Computed values

Pb4C3Ge (P-4m2), -3% biaxial strain in the (001) plane by PBEsol → average in-plane stress (tensile positive) -1.271 GPa
orthorhombic InGaAlN3 (Imm2), ε_biax = +3.6% in the (001) plane by HSE06@PBE → calculated E_g^dir 2.252 eV
hexagonal ZrMoP (P-62m), ε_biax = +1.6% in the (0001) plane by CHGNet 0.3.0 (machine-learned potential) → V/N 16.2 Å3/atom
rhombohedral ordered Ta0.5Nb0.5C (R-3m) by LDA → D(E) averaged from about 0.2 eV below to about 0.2 eV above E_F 0.328 states/eV per atom, Fermi-surface average of v_F 7.584 10⁵ m/s
B2 ZnRh by r²SCAN → calculated band-gap energy 0.00 eV
cubic HfRh3 (Pm-3m), ε_biax = -2.4% in the (001) plane by r2SCAN+SOC → V/N 14.6 Å3/atom; vs measured: unstrained HfRh3 (Pm-3m): volume = 14.96 Å³/atom (diffraction)
trigonal ordered Si1.5Ge0.5C (P3m1) by LDA → D(E) averaged from about 0.2 eV below to about 0.2 eV above E_F 0.203 states/eV per atom
rhombohedral CaBi2SnO6 (R-3) by PBE → bulk modulus 70 GPa
rock-salt TiC (Fm-3m), +1.5% biaxial strain in the (001) plane by LAK (remark: without LO-TO splitting) → maximum zone-center phonon frequency (no LO-TO splitting) 551 cm⁻¹
hexagonal AgInPb2 (P-6m2) by MACE-MPA-0 (machine-learned potential) → lowest zone-center optical phonon frequency (negative if imaginary) 28.75 cm⁻¹
rhombohedral SnPbSeTe (R3m) by rVV10 → calculated band-gap energy 0.22 eV
orthorhombic EuClBr (Pnma) by PBE+U → maximum site-projected spin moment 6.740 μB